Simulation summary

Formula	Symmetry	Case	Theory	Remark	Result	measured
fcc copper	-	+1% biaxial strain in the (001) plane	revPBE	doubtful: the differences between the cells may be largely numerical noise or rounding	electronic DOS in a window of about ±0.2 eV centered on the Fermi energy 0.295 states/eV per atom	-
Cu4InGa3O8	P-3m1	+0.75% shear strain between [11-20] and [0001]	PBEsol	-	calculated E_g 0.57 eV	-
Sr2NiTeO6	I4/m	-	PBE	-	calculated E_g 0.53 eV	Sr2NiTeO6 (C2/m): band gap = 3.71 eV (powder, 298 K, diffuse reflectance)
hcp cadmium	-	-	PET-MAD-S 1.6 (machine-learned potential)	-	average volume per atom 22.3 Å³/atom	volume = 21.59 Å³/atom (diffraction)
ordered InP0.5As0.5	Pm	-	GFN1-xTB (tight binding)	-	Debye temperature Θ_D from the average sound velocity 213.5 K	-
InGaSSe	P-6m2	-	rSCAN	doubtful: it includes the strain energy of another functional's geometry	formation energy per atom -0.67 eV per atom	-
InAlNAs	P3m1	-	r2SCAN	-	average volume per atom 18.8 Å³/atom	-
lithium aluminum telluride (LiAlTe2)	R3m	-	LAK	-	calculated E_g 0.76 eV	-
ScAl3O6	R3	-	SevenNet-0 (machine-learned potential)	-	Hill shear modulus 106.7 GPa; E_VRH 272.5 GPa; elastic modulus C11 368.3 GPa; elastic modulus C12 152.6 GPa; elastic modulus C13 114.5 GPa; elastic modulus C33 335.6 GPa	-
Cd4Zn4STe7	Cm	-1% biaxial strain in the (100) plane	MACE-MPA-0+D3(BJ) (machine-learned potential)	-	E_strained − E_unstrained 0.992 meV/atom; mean biaxial stress (tension positive) -0.534 GPa	-
Sr3Tc2O8	R-3m	-	r2SCAN	-	average volume per atom 14.9 Å³/atom	-
Ni2Au2In3Sn3	P3m1	+1.6% biaxial strain in the (10-10) plane, other dimensions held	SevenNet-l3i5 (machine-learned potential)	-	E_strained − E_unstrained 5.261 meV/atom; mean biaxial stress (tension positive) 2.333 GPa	-
TiW2MoSi8	Cmmm	-	PBE	-	electronic DOS in a window of about ±0.4 eV centered on the Fermi energy 0.258 states/eV per atom	-
AlGaPAs	Pmc21	-	GFN1-xTB (tight binding)	-	average volume per atom 22.2 Å³/atom	-
3R-MoS2	R3m	+1% biaxial strain in the (0001) plane	LDA	-	calculated minimum direct band gap 1.657 eV	-
PrLuAgZn	P4mm	-	r2SCAN	doubtful	electronic DOS in a window of about ±0.2 eV centered on the Fermi energy 1.737 states/eV per atom; near-E_F spin polarization 69.90 %; maximum spin magnetic moment on a single atom 2.412 μ_B	-
PdCoGaAl	P4mm	-	PBE	-	electronic DOS in a window of about ±0.2 eV centered on the Fermi energy 0.442 states/eV per atom; ⟨v_F⟩ 5.405 10⁵ m/s; near-E_F spin polarization 13.48 %; maximum spin magnetic moment on a single atom 0.501 μ_B	-
CdMg5Te6	C2	-	PBE	doubtful: it includes the strain energy of another functional's geometry	formation energy per atom -0.69 eV per atom	-
BaAg2Se2	I4/mmm	+2% biaxial strain in the (001) plane	PBE+D4	-	lowest optical-branch frequency at the BZ center (negative for an imaginary mode) 52.64 1/cm	-
SnGeRhVSe6	-	freestanding sheet	PBE	doubtful	conduction band minimum below the vacuum level 4.10 eV	-
Nb2TiN3	P2/m	-	WC	-	calculated E_g 0.00 eV	-
Mn3Co3Sn2	P-4m2	-1.6% biaxial strain in the (001) plane	PBEsol	-	average volume per atom 13.1 Å³/atom	-
Nb2P5	Pnma	+1% biaxial strain in the (001) plane	PBE	-	average volume per atom 16.2 Å³/atom	-
CoNi5O6	P-3m1	+1.2% biaxial strain in the (0001) plane	AM05	-	electronic DOS in a window of about ±0.4 eV centered on the Fermi energy 0.414 states/eV per atom; near-E_F spin polarization -44.46 %; maximum spin magnetic moment on a single atom 2.305 μ_B; E_strained − E_unstrained 1.649 meV/atom; mean biaxial stress (tension positive) 2.628 GPa	-
yttrium scandate (YScO3)	P3m1	-	PBEsol	-	formation energy per atom -3.57 eV per atom	-
HfS2	P-3m1	on the lattice of HfSe2	PBE+D3(BJ)	-	calculated E_g 1.30 eV	HfS2 (P-3m1): band gap = 1.96 eV (n-type)
rutile titanium dioxide	-	+3.6% biaxial strain in the (001) plane, other dimensions held	Buckingham (force field)	-	E_strained − E_unstrained 40.01 meV/atom; mean biaxial stress (tension positive) 15.92 GPa	-
indium monotelluride (InTe)	Fm-3m	at 2 GPa	PBE	-	electronic DOS in a window of about ±0.2 eV centered on the Fermi energy 0.473 states/eV per atom	-
tin monosulfide (SnS)	Pmn21	-	r²SCAN+rVV10	doubtful: it relaxed to a cell whose proportions differ from the given one's by over 8%	maximum phonon frequency at Γ (simulation cell) 266.3 1/cm	-
NiTi	P21/m	-4.5% biaxial strain in the (010) plane	PBEsol	-	average volume per atom 12.7 Å³/atom	unstrained NiTi (P21/m): volume = 13.73 Å³/atom (diffraction)
α-quartz GeO2	P3121	-	PBE+D3(BJ)	doubtful: it includes the strain energy of another functional's geometry	formation energy per atom -1.63 eV per atom	formation enthalpy = -550 kJ/mol (298 K, thermochemical tables)
CuInCr4S8	F-43m	-	HSE06	-	magnetic moment 0.86 Bohr magnetons per atom	-